r²SCAN predicts that CoAgSn2 in P-3m1 has a density of 8.548 g/cc, an avg. NN distance rNN of 2.616 Å, a unit cell dimension a of 4.095 Å, a unit-cell parameter c of 5.407 Å and a mean distance d_avg of the 8 nearest atoms from the Ag site of 2.840 Å.
AM05+U+SOC gives H4FeO2Br2 in C2/m (remark: doubtful) a harmonic mean of the directional hole effective masses of 2.283 m_0.
HSE06 gives TiPdS2 in R-3m a cell volume per atom of 18 Å³/atom.
r²SCAN predicts that Fe6GaGe in P4/mmm has a net magnetic moment μ of 1.9 Bohr magnetons per atom.
r²SCAN+D3(BJ) gives SrGeAs2O8 in C2/m a ΔEf of -1.9 eV per atom.
HISS predicts that SrAg2Ga in R-3m has a lowest zone-centre optic mode frequency (negative when imaginary) of 46.55 cm⁻¹.
PBEsol predicts that KScHf2O6 in Imm2 has a lowest zone-centre optic mode frequency (negative when imaginary) of -71.90 cm⁻¹, an orientationally averaged electronic relative permittivity εr,∞ of 4.639 and a mean long-wavelength refractive index of 2.154.
PBEsol predicts that Zn4Hf4Bi3Sb in I4mm has a ΔEf of -0.2 eV per atom.
vdW-DF-cx predicts that YCoAl2 in Cmcm (remark: doubtful: it includes the strain energy of another functional's geometry) has a ΔEf of -0.6 eV per atom.
MACE-MPA-0 (machine-learned potential) gives In4Sb3Bi in P-43m ((001)-plane biaxial strain: +4.5%) a cell volume per atom of 38 Å³/atom.
PBEsol gives CsKO2 in C2/c a CBM effective mass of 0.99 m_0.
HSE06 gives Al3B2As5 in Imm2 a unit cell dimension a of 3.714 Å, a b-axis length of 18.69 Å, a unit-cell parameter c of 5.437 Å, a density of 4.199 g/cc, an avg. NN distance rNN of 2.208 Å and a shortest As nearest-neighbour distance of 2.090 Å.
HSE06 gives NaRa2O6Br in Fm-3m (-0.5% biaxial strain in the (001) plane) (remark: without LO-TO splitting) a highest-frequency Γ mode without LO–TO splitting of 672 cm⁻¹.
r²SCAN+D4 predicts that Rb2TeS2 in Cmc21 (remark: doubtful: it includes the strain energy of another functional's geometry) has a ΔEf of -1.0 eV per atom.
BEEF-vdW gives Mg2CuGaS4 in I-42m a calculated Eg of 1.6 eV.
HSE06 gives Rb2TlInTe2 in Pm a CBM effective mass of 0.37 m_0.
PBEsol predicts that Ti5WSb2 in P-4m2 has a ΔEf of -0.4 eV per atom.
r²SCAN predicts that Li2TlSbO4 in I-42m has a CBM effective mass of 0.98 m_0.
PET-OMat-S (machine-learned potential) gives La6SbPSe4 in C2/m a GH of 30.76 GPa, an E_Hill of 79.42 GPa, a Poisson's ratio (Hill) of 0.291, a polycrystalline P-wave velocity of 4.128 km/s, a speed of sound (shear waves, polycrystal) of 2.240 km/s and a θD from elastic constants of 241.1 K.
MS2 gives PtAg2Cu in Cmmm a cell volume per atom of 15 Å³/atom.
HSE06 predicts that Y2Ru2Ga in Immm has a calculated Eg of 0.0 eV.
SevenNet-0 (machine-learned potential) predicts that Ba3OS2 in P-3m1 has a ΔEf of -2.2 eV per atom.
HSE06 gives WHfSi2 in P21/m a ΔEf of -0.4 eV per atom.
PET-MAD-S 1.6 (machine-learned potential) predicts that CdZn3Se3Te in R3m has a lowest zone-centre optic mode frequency (negative when imaginary) of 55.83 cm⁻¹.
PET-OMat-S (machine-learned potential) gives Sn2GeSi in C2 a cell volume per atom of 29 Å³/atom.
r²SCAN predicts that WO3 in Pbcn has a cell volume per atom of 13 Å³/atom. Experiment gives WO3 (P21/c) a volume of 13.22 Å³/atom (diffraction).
PBEsol predicts that ZrMo2N3 in P-6m2 (remark: without LO-TO splitting) has a highest-frequency Γ mode without LO–TO splitting of 648 cm⁻¹.
PBEsol predicts that Mo4ZnAlC2 in P-6m2 has a room-temperature resistivity of 18 uOhm cm.
PET-OMat-S (machine-learned potential) predicts that BaPdZnAl in R3m (remark: without LO-TO splitting) has a highest-frequency Γ mode without LO–TO splitting of 264 cm⁻¹.
Tersoff (force field) predicts that wurtzite GaAs ((11-20)-plane biaxial strain: -3%) has a cell volume per atom of 22 Å³/atom. Experiment gives unstrained GaAs (F-43m) a volume of 22.59 Å³/atom (diffraction).
HLE17 gives Cr2AlB in P63/mmc (under uniaxial strain of -0.8% in the [11-20] direction) a DOS within ~0.2 eV of EF of 0.886 states/eV per atom.
rev-vdW-DF2 gives PdNiInSn in F-43m a cell volume per atom of 17 Å³/atom.